In the lab, unstrained F2Mg (rutile, P42/mnm) shows a highest zone-centre phonon of 511.2 cm⁻¹ (single crystal, 300 K, Raman spectroscopy). Calculations on sellaite (F₂Mg) (biaxially strained by +2% in the (001) plane) with GGA-PBE (remark: without LO-TO splitting) yield a top optical phonon of 469 cm⁻¹. With PW91, we obtain for Ge3Si5 (P3m1) (remark: doubtful: it includes the strain energy of another functional's geometry) an energy of formation of 0.03 eV per atom.